Q: What does SevenNet-l3i5 (machine-learned potential) give for Sb2Mn2O7 (Fd-3m) (remark: not the ground state)?
A: The cell volume per atom is 11.7 Å³ per atom.
Measurements on Sb2Mn2O7 (P3121) find a volume of 11.81 Å³/atom (diffraction).

Q: What does DFT (PBE) give for CoNiGeSi (Pm, No. 6)?
A: The cell volume per atom is 12.7 Å³ per atom.

Q: What does DFT (PBE) give for Cu2Se (copper(I) selenide) (Pn-3m, No. 224) (under 3 GPa pressure)?
A: The cell volume per atom is 23.0 Å³ per atom.
As measured, Cu2Se (F-43m) at ambient pressure has a volume of 16.60 Å³/atom (diffraction).

Task: estimate the DFT (r2SCAN) result for CoSO4 (cobalt sulfate) (Cmcm, No. 63) (+2.4% biaxial strain parallel to (100)).
Answer: cell volume per atom 11.4 Å³ per atom
Experiment gives unstrained CoSO4 (Pnma) a volume of 11.45 Å³/atom (diffraction).

Q: What does DFT (r2SCAN) give for L12 yttrium trialuminide (Pm-3m, No. 221)?
A: The cell volume per atom is 19.1 Å³ per atom.

Task: estimate the GFN1-xTB (tight binding) result for B20 CoSi (P213) (+3.6% biaxial strain in the (001) plane).
Answer: cell volume per atom 12.0 Å³ per atom

Q: What does MACE-MPA-0 (machine-learned potential) give for Hf5NbC6 (C2/m) (-1% biaxial strain in the (001) plane)?
A: The cell volume per atom is 12.2 Å³ per atom.

Q: What does DFT (PBEsol) give for CoIr3 (Pmmm, No. 47)?
A: The cell volume per atom is 13.2 Å³ per atom.

Q: What does MACE-MPA-0 (machine-learned potential) give for In2GaAlO6 (R3, No. 146) (-0.75% [1-100] uniaxial strain)?
A: The cell volume per atom is 11.0 Å³ per atom.

Q: What does DFT (PBE) give for TaPb2CGe2 (P3m1, No. 156) (under 1 GPa pressure)?
A: The cell volume per atom is 22.5 Å³ per atom.

Task: estimate the DFT (r2SCAN) result for half-Heusler ErNiSb (F-43m).
Answer: cell volume per atom 20.6 Å³ per atom
In experiments on it, the volume is 20.55 Å³/atom (diffraction).

Task: estimate the PET-OMat-S (machine-learned potential) result for Mo3ZnN (Pm-3m).
Answer: cell volume per atom 13.7 Å³ per atom